We ran DFT (PBE) on PbGeSi₂N₄O₂ (P1) and found that its harmonic mean of the directional hole effective masses is 2.251 m0.
When Pt₂PdNiGe₄ (Pm) (uniaxially strained by -4.5% along [001], zero transverse strain) is calculated with DFT (PBEsol), the average nearest-neighbour interatomic distance is 2.419 angstrom, the shortest Ge–neighbor distance in the first coordination shell is 2.387 angstrom and the distance from germanium to the furthest atom in its first coordination sphere is 2.856 angstrom.
We ran DFT (r2SCAN) on LiZn₂O₃ (C2/c) (-1.6% [010] uniaxial strain) and found that its unit-cell parameter a is 5.223 angstrom, its b is 8.698 angstrom, its cell length c is 9.730 angstrom, its crystallographic density D_x is 5.634 g/cc, its average nearest-neighbour interatomic distance is 2.027 angstrom and its shortest Li–neighbor distance in the first coordination shell is 2.090 angstrom.
We ran DFT (PBE) on ordered ZnTe₀.₂₅Se₀.₇₅ (P-43m) (at a pressure of 2 GPa) and found that its calculated band gap is 1.05 eV.
When NbMoN₂ (P-6m2) (at a pressure of 5 GPa) is calculated with rSCAN, the density of states N(E) averaged over approximately E_F ± 0.2 eV is 0.379 states/eV per atom.
When InNbTe₄ (Imma) is calculated with DFT (r2SCAN), the density of states N(E) averaged over approximately E_F ± 0.4 eV is 0.483 states/eV per atom.
We ran DFT-LDA on a two-dimensional structure of GaTe (in-plane strain: -1.2%, biaxial) and found that its ionization potential is 5.47 eV.
We ran HSE06@PBE on ordered Sn₀.₂₅Si₀.₇₅O₂ (Immm) (-1% (001) biaxial strain) and found that its calculated band gap is 5.51 eV.
When Bi (P4/nmm) is calculated with DFT (PBEsol), the cell volume per atom is 33.3 Å³/atom. Experimentally, Bi (R-3m) has a volume of 35.39 Å³/atom (diffraction).
When FeAuNi₂ (R-3m) is calculated with r²SCAN+rVV10, the density of states N(E) averaged over approximately E_F ± 0.2 eV is 0.857 states/eV per atom, the Fermi-surface average of v_F is 3.913 10⁵ m/s, the DOS spin polarization near E_F is -67.94 % and the largest on-site spin moment is 3.046 μB.
We ran DFT (PBE) on TaNbC (P3m1) (-1.5% [0001] uniaxial strain) and found that its unit-cell parameter a is 3.139 angstrom, its cell length c is 24.52 angstrom, its crystallographic density D_x is 11.34 g/cc, its average nearest-neighbour interatomic distance is 2.193 angstrom, its shortest Ta–neighbor distance in the first coordination shell is 2.189 angstrom and its distance from tantalum to the furthest atom in its first coordination sphere is 2.196 angstrom.
When ordered Sn₀.₅Si₀.₅O₂ (Pc) is calculated with HSE06@PBE, the calculated lowest direct bandgap is 4.484 eV.